Computed values

1. K₂CaCdBiSb (I2₁2₁2₁): DFT (PBEsol) bulk modulus B 22 GPa
2. Ga₃PAs₂ (Cmc2₁), fixed Al₃PAs₂ cell: B3LYP theoretical Eg (direct) 2.026 eV
3. Mo₃IrCuAl₃ (P3m1): DFT (PBEsol) elastic constant C44 51.97 GPa, Poisson's ratio (Voigt–Reuss–Hill average) 0.332, longitudinal sound velocity vl (polycrystalline) 5.550 km/s, polycrystalline transverse sound velocity 2.785 km/s, Debye temperature (elastic) 373.7 K
4. Pd₃AgCu₂ (P3̄m1), [112̄0], [0001] shear strain component = +2.4%: PET-OMat-S (machine-learned potential) strain energy 1.202 meV atom⁻¹, τ_shear 1.080 GPa
5. InGa₄P₅ (Imm2), fixed InGa₄As₅ cell: DFT (r2SCAN) mean nearest-neighbour (NN) spacing 2.466 Å, average of the 4 shortest interatomic distances from the P site 2.493 Å
6. CaNiRuSi₂ (I4̄m2): hybrid DFT (HSE06) ΔHf -0.75 eV/atom
7. Ni2AuSi (P4/mmm), on the lattice of Ni2AuGa: HISS (remark: doubtful) net magnetic moment μ 0.04 Bohr magnetons per atom
8. SnGeN₂ (P6₃/mmc): DFT-LDA (remark: doubtful: it includes the strain energy of another functional's geometry) ΔHf 0.16 eV/atom
9. ZnIn₂Te₂Se₂ (C2): DFT (PBEsol) (remark: without LO-TO splitting) highest optical phonon frequency at Γ 196 cm^-1
10. MoWB (Cmcm): optB86b-vdW theoretical energy gap 0.00 eV
11. RbAu₅ (P6/mmm): BEEF-vdW average volume per atom 23.7 A^3/atom; vs measured: volume = 21.30 Å³/atom (diffraction)
12. KBaSb (F4̄3m): hybrid DFT (HSE06) theoretical energy gap 1.71 eV
13. TaNbC₂ (Pmmn): DFT (PBEsol) (remark: without LO-TO splitting) highest optical phonon frequency at Γ 655 cm^-1
14. MgHfZn (P4/nmm): hybrid DFT (HSE06) bulk modulus B 68 GPa
15. bromine monochloride (BrCl) (Cmcm), biaxial ε∥ = +0.5%, (100) plane: PBEsol+D4 (remark: doubtful: it relaxed to a cell whose proportions differ from the given one's by over 8%) average volume per atom 27.6 A^3/atom
16. Rb₂NaLiZn₂O₄ (Cm): MACE-MPA-0 (machine-learned potential) bulk modulus B 39 GPa
17. Hg₄S₃Se (I4/mmm): PET-MAD-S 1.6 (machine-learned potential) (remark: without LO-TO splitting) highest optical phonon frequency at Γ 243 cm^-1
18. La₄Pd₂Zn₂BC (I4/mmm): hybrid DFT (HSE06) elastic constant C33 183.7 GPa, elastic constant C44 22.69 GPa, Poisson's ratio (Voigt–Reuss–Hill average) 0.312, longitudinal sound velocity vl (polycrystalline) 4.143 km/s, polycrystalline transverse sound velocity 2.166 km/s, Debye temperature (elastic) 252.3 K
19. NbCu (P4/mmm): DFT (PBEsol) ΔHf 0.07 eV/atom
20. WReS₃Te (P3m1): DFT-LDA density of states within about 0.2 eV of the Fermi energy 0.385 states/eV per atom
21. Rb₂Li₂TeSe (Imma): PET-OMat-S (machine-learned potential) G_Hill 11.52 GPa, polycrystalline Young's modulus (Hill) 28.47 GPa, highest phonon frequency at q = 0 for the cell used in the calculation 322.6 cm^-1, RbLiTe–RbLiSe mixing energy (P4/nmm endmembers as reference) 9.340 meV atom⁻¹, Poisson's ratio (Voigt–Reuss–Hill average) 0.236, longitudinal sound velocity vl (polycrystalline) 3.053 km/s
22. InGa2Al3As6 (P3m1): hybrid DFT (HSE06) ΔHf -0.51 eV/atom
23. 3R-molybdenum ditelluride: GW (G0W0 from r²SCAN) theoretical Eg (direct) 1.421 eV; vs measured: MoTe2 (P63/mmc): smallest direct gap = 1.06 eV (roughly, as the A exciton's energy, at an unstated temperature, by spectroscopic ellipsometry, on exfoliated multilayer flakes)
24. SrGe₄O₉ (C2): MACE-MPA-0 (machine-learned potential) G_Hill 51.59 GPa, polycrystalline Young's modulus (Hill) 134.7 GPa, Poisson's ratio (Voigt–Reuss–Hill average) 0.306, longitudinal sound velocity vl (polycrystalline) 6.231 km/s, polycrystalline transverse sound velocity 3.295 km/s, Debye temperature (elastic) 465.9 K